SiO2 (silica) (Cc, #9), +0.8% (010) biaxial strain by HISS => computed smallest direct gap 8.466 eV [experiment: unstrained SiO2 (P42/mnm): optical gap = 8.75 eV (single crystal, 290 K, optical absorption threshold)]
CsKAu2F8 (Imm2), on the lattice of CsRbAu2F8 by DFT (PBEsol) => computed smallest direct gap 2.636 eV
HfZr3O8 (C222) by HSE06 hybrid DFT => computed smallest direct gap 5.693 eV
Zn2STe (P3m1, #156), uniaxial [11-20] strain of +1% by DFT-LDA (remark: doubtful: the gap is so narrow that the bands may be crossed or inverted) => computed smallest direct gap 0.141 eV
ScAl3N4 (Amm2), +2% biaxial strain in the (010) plane by WC => computed smallest direct gap 3.067 eV
GeSiO4 (Pmmm, #47) by DFT-LDA => computed smallest direct gap 3.070 eV
In5NP3As (Imm2, #44), uniaxial [100] strain of -1% by HISS+SOC => computed smallest direct gap 0.834 eV, strain energy 0.799 meV/atom, uniaxial stress (tension positive) -1.117 GPa
GaAl4N5 (I4/m) by DD-r²SCANH => computed smallest direct gap 5.908 eV
Be2SnGeP4 (I-4, #82), -0.5% (001) biaxial strain by r2SCAN meta-GGA => computed smallest direct gap 1.459 eV
chalcopyrite copper gallium telluride (I-42d, #122) by SCAN => computed smallest direct gap 0.473 eV [experiment: band gap = 1.23 eV (chalcopyrite)]
LuAlTa2O8 (P2/m, #10) by revPBE0 => computed smallest direct gap 4.756 eV
MgInAlTe4 (I-4, #82), uniaxial [100] strain of -1% by HSE06 hybrid DFT => computed smallest direct gap 2.349 eV